Within HSE06@PBE, rhombohedral LaSn$_{2}$BiO$_{6}$ [R-3, No. 148] (uniaxial [11-20] strain of +1.5%, laterally clamped) is found to have a computed minimum direct band gap of 2.387 eV.

Within hybrid DFT (HSE06), trigonal tin(II) bromide [P-3m1, No. 164] is found to have a computed minimum direct band gap of 2.803 eV. Measurements on SnBr2 (Pnma) find a band gap of 3.4 eV (powder, 300 K, diffuse reflectance).

Within hybrid DFT (HSE06), Sb2CrO2S3 [I4/mmm] (spins alternating (101) planes) is found to have a total magnetic moment per atom of 0.00 μB/atom.

α-CsReO4 [I41/amd] was studied in DFT-PBEsol, where its lattice parameter a equals 5.908 Å, its c equals 14.65 Å and its density equals 4.976 g cm⁻³. In experiments on CsReO4 (orthorhombic H0_4, Pnma), the density is 4.99 g/cm³.